With DFT (r2SCAN), we obtain for tetragonal Fe6CoAl (P4/mmm, No. 123) a B_0 of 174 GPa.
With DFT (r2SCAN), we obtain for tetragonal Tb2PtAl4Si2 (I4/mmm, No. 139) a B_0 of 105 GPa.
Calculations on hexagonal KGeAs (P63mc, No. 186) with DFT (r2SCAN) yield a B_0 of 36 GPa.
With DFT (r2SCAN), we obtain for orthorhombic Ca2DyPd3 (Cmmm, No. 65) a B_0 of 66 GPa.
Calculations on RbTiSe2 (C2/c) with r²SCAN+rVV10 yield a B_0 of 19 GPa.
Calculations on orthorhombic lanthanum lutetium oxide (Pnma, No. 62) with r²SCAN+rVV10 yield a B_0 of 159 GPa.
Calculations on tetragonal Rb2CdSiSe4 (I-42m, No. 121) with DFT (r2SCAN) yield a B_0 of 23 GPa.
With r²SCAN+D4, we obtain for β-gallium selenide (P63/mmc, No. 194) a B_0 of 31 GPa. Experiment gives GaSe (P-6m2) a bulk modulus of 35.5 GPa (synchrotron X-ray diffraction in a diamond anvil cell).